Calculated properties

Q: What does HSE06 give for Zn substituting for In (site 1 of 2) in YSc2In3Se6 in C2/m (1 in 9)?
A: The computed widest band gap in the vicinity of the Fermi level is 0.613 eV and the computed energy gap between occupied and unoccupied states is 0.000 eV.

Q: What does DD-RSH-CAM give for I substituting for Te in LiLuSTe in P3m1 (1 of 9 replaced)?
A: The computed widest band gap in the vicinity of the Fermi level is 2.329 eV and the largest local magnetic moment (spin contribution) is 0.081 Bohr magnetons.

Task: estimate the GGA-PBEsol result for K substituting for Sr in scheelite-type SrMoO4 in I41/a (1 in 8) (remark: doubtful: the moment doesn't fit the electron count, so bands are partly filled on this k-mesh).
Answer: computed widest band gap in the vicinity of the Fermi level 3.704 eV and computed energy gap between occupied and unoccupied states 0.000 eV

Task: estimate the HSE06 result for a neutral Te vacancy defect (site 3 of 3) in BeHg6Te7 in R3 (28-atom host supercell).
Answer: computed widest band gap in the vicinity of the Fermi level 1.118 eV and computed energy gap between occupied and unoccupied states 1.118 eV

Q: What does r2SCAN0 give for AlBiCd2O6 in R3 (remark: doubtful)?
A: The computed widest band gap in the vicinity of the Fermi level is 3.181 eV.

Task: estimate the r²SCAN result for AlBeLa3S7 in P63.
Answer: computed widest band gap in the vicinity of the Fermi level 2.523 eV and computed energy gap between occupied and unoccupied states 2.523 eV

Task: estimate the PBE0 result for F6MgMo in C2/m.
Answer: computed widest band gap in the vicinity of the Fermi level 3.317 eV, computed energy gap between occupied and unoccupied states 3.030 eV and largest local magnetic moment (spin contribution) 1.278 Bohr magnetons

Q: What does PBEsol0 give for Cs2Hg3Se4 in C2/m?
A: The computed widest band gap in the vicinity of the Fermi level is 2.739 eV and the computed energy gap between occupied and unoccupied states is 2.739 eV.
Experiment gives Cs2Hg3Se4 (Ibam) a band gap of 2.6 eV.

Task: estimate the HSE06 result for hexagonal O3Pm2 (remark: 4f levels left out).
Answer: computed widest band gap in the vicinity of the Fermi level 5.301 eV and computed energy gap between occupied and unoccupied states 5.301 eV

Q: What does HSE06 give for Sb substituting for Te (site 2 of 7) in MgCd3Hg3Te7 in Cm (1 in 21)?
A: The computed widest band gap in the vicinity of the Fermi level is 0.574 eV and the computed energy gap between occupied and unoccupied states is 0.000 eV.

Q: What does HSE06 give for Rh substituting for vanadium in shcherbinaite (O5V2) (1 of 8 replaced)?
A: The computed widest band gap in the vicinity of the Fermi level is 2.842 eV, the computed energy gap between occupied and unoccupied states is 2.842 eV, the net magnetic moment of the simulation cell (spin only) is 2 Bohr magnetons and the largest local magnetic moment (spin contribution) is 0.930 Bohr magnetons.
Measurements on undoped O5V2 (Pmmn) find a band gap of 2.17 eV.

Task: estimate the HSE06 result for Cu substituting for Ge in Ba2GeP2 in P21/c (1 of 8 replaced).
Answer: computed widest band gap in the vicinity of the Fermi level 0.862 eV and computed energy gap between occupied and unoccupied states 0.000 eV

Task: estimate the HSE06 result for a neutral S vacancy (next to 1 Mg and 3 Zn) in Mg3Zn3S2Te4 in Cm (36-atom cell).
Answer: computed widest band gap in the vicinity of the Fermi level 2.271 eV and computed energy gap between occupied and unoccupied states 2.271 eV

Task: estimate the vdW-DF2 result for BeP2 in C2/c.
Answer: computed widest band gap in the vicinity of the Fermi level 1.156 eV and computed energy gap between occupied and unoccupied states 1.156 eV

Task: estimate the GGA-PBEsol result for a neutral N vacancy defect (next to 1 Al, 4 Sc and 1 Y) in AlN8Sc4Y3 in P2 (32-atom host supercell).
Answer: computed widest band gap in the vicinity of the Fermi level 0.214 eV and computed energy gap between occupied and unoccupied states 0.000 eV

Q: What does PBE0 give for neutral P on the As site (site 4 of 4) in As4In7PSb2 in P1 (28-atom host supercell) (remark: doubtful)?
A: The computed widest band gap in the vicinity of the Fermi level is 0.204 eV and the computed energy gap between occupied and unoccupied states is 0.204 eV.

Q: What does LAK give for Si substituting for Se in Bi2O2Se in I4/mmm (1 of 5 replaced)?
A: The computed widest band gap in the vicinity of the Fermi level is 0.435 eV and the computed energy gap between occupied and unoccupied states is 0.435 eV.

Q: What does HISS give for Pb substituting for Sn (site 3 of 5) in CdO6Sn5 in P1 (1 of 15 replaced)?
A: The computed widest band gap in the vicinity of the Fermi level is 1.215 eV and the computed energy gap between occupied and unoccupied states is 1.215 eV.

Q: What does GGA-PBEsol give for Au substituting for Si (site 2 of 2) in α-N4Si3 in P31c (1 of 12 replaced)?
A: The computed widest band gap in the vicinity of the Fermi level is 1.594 eV and the computed energy gap between occupied and unoccupied states is 0.000 eV.
When undoped N4Si3 (P31c) is measured, the optical gap is 5.6 eV (powder, diffuse reflectance edge).

Task: estimate the HISS+SOC result for neutral Sb on the Al site (next to 1 P and 3 Sb) in Al5P2Sb3 in Imm2 (30-atom host supercell).
Answer: computed widest band gap in the vicinity of the Fermi level 0.430 eV and computed energy gap between occupied and unoccupied states 0.430 eV

Q: What does HSE06 give for Te substituting for P in CuN2P in I-42d (1 of 8 replaced) (remark: doubtful)?
A: The computed widest band gap in the vicinity of the Fermi level is 1.011 eV.

Task: estimate the HSE06 result for Sn substituting for V in ScVO4 in Cmcm (1 in 6).
Answer: computed widest band gap in the vicinity of the Fermi level 3.325 eV, computed energy gap between occupied and unoccupied states 0.409 eV, net magnetic moment of the simulation cell (spin only) 1 Bohr magnetons and largest local magnetic moment (spin contribution) 0.436 Bohr magnetons
When undoped ScVO4 (I41/amd) is measured, the optical gap is 3.49 eV (77 K, lowest band of the luminescence excitation spectrum).

Q: What does GW (G0W0 from r2SCAN) give for the neutral O self-interstitial in IrO4Rb4 in I4/m (36-atom host supercell) (remark: not the ground state)?
A: The computed widest band gap in the vicinity of the Fermi level is 2.489 eV and the computed energy gap between occupied and unoccupied states is 2.489 eV.

Task: estimate the HSE06 result for Ti substituting for Bi in BiCu2InSe4 in I-42m (1 of 4 replaced).
Answer: computed widest band gap in the vicinity of the Fermi level 1.211 eV, computed energy gap between occupied and unoccupied states 1.211 eV, net magnetic moment of the simulation cell (spin only) 1 Bohr magnetons and largest local magnetic moment (spin contribution) 0.907 Bohr magnetons